DFT results

## tetragonal germanium dioxide, +4.5% shear strain between [001] and [110]
r2SCAN+D3(BJ) results
remark: without LO-TO splitting
maximum zone-center phonon frequency (no LO-TO splitting): 866 cm^-1
experiment: unstrained GeO2 (rutile, P42/mnm): highest zone-centre phonon 870 cm⁻¹ (single crystal, nonpolarized backscattering Raman)

## PtCu3 [P63/mmc]
revTPSS results
remark: doubtful: it includes the strain energy of another functional's geometry
E − E(Pm-3m): 21.50 meV/atom

## Pd5SnP [P4/mmm]
DFT (LDA) results
average DOS within approximately ±0.2 eV of the Fermi level: 0.453 states/eV per atom

## LiZrPtGa [F-43m]
DD-PBE0 results
theoretical direct band gap: 2.002 eV

## Lu3AuO6 [P-1]
DFT-PBEsol results
B0: 164 GPa

## ordered Sc0.5In0.25Al0.25N [Pm], +2% uniaxial strain along [010]
DFT-r2SCAN results
ΔE vs. the undeformed cell: 2.485 meV/atom
uniaxial stress (tension positive): 2.863 GPa

## hexagonal molybdenum phosphide, +2.4% uniaxial strain along [1-100], other dimensions held
DFT-r2SCAN results
remark: without LO-TO splitting
maximum zone-center phonon frequency (no LO-TO splitting): 399 cm^-1
experiment: unstrained MoP (P-6m2): highest zone-centre phonon 409 cm⁻¹ (single crystal, Raman at room temperature)

## quaternary Heusler MnCoNiSn
DFT-HSE06 results
average DOS within approximately ±0.2 eV of the Fermi level: 0.164 states/eV per atom
spin polarization near the Fermi level: 50.24 %
maximum spin magnetic moment on a single atom: 4.121 μ_B

## CrAu3 [Pm-3m]
optB86b-vdW results
remark: not the ground state
V/N: 17.0 Å³ per atom

## YCuZn4 [R3m]
DFT-PBEsol results
average DOS within approximately ±0.2 eV of the Fermi level: 0.491 states/eV per atom

## IrRh7 [Fm-3m]
DFT-r2SCAN results
density: 13.75 g/cm3
average nearest-neighbor distance: 2.691 angstrom
lattice parameter a: 7.610 angstrom
average Rh-site bond length (12 nearest neighbors): 2.691 angstrom

## HfRuPdGa [I-4m2]
DFT-PBEsol results
remark: without LO-TO splitting
maximum zone-center phonon frequency (no LO-TO splitting): 195 cm^-1

## K6F4BrCl [C2/m]
mTASK results
remark: doubtful
mh* (harmonic average over directions): 2.570 m₀

## SnGe4C [I-4m2], -0.75% biaxial strain in the (001) plane
PET-OMAD-S (machine-learned potential) results
ΔE vs. the undeformed cell: 0.784 meV/atom
avg. in-plane stress (+ = tension): -0.830 GPa

## Li3TaS4 [P-43m]
PBEsol+SOC results
remark: doubtful
conduction-band effective mass: 1.94 m₀

## SrBiBS4 [C2/m], +1.2% biaxial strain in the (100) plane
DFT-r2SCAN results
lowest q = 0 optical phonon frequency ν_opt (minus sign if imaginary): -25.90 cm^-1
average high-frequency dielectric constant: 6.019
n∞ (orientational average): 2.453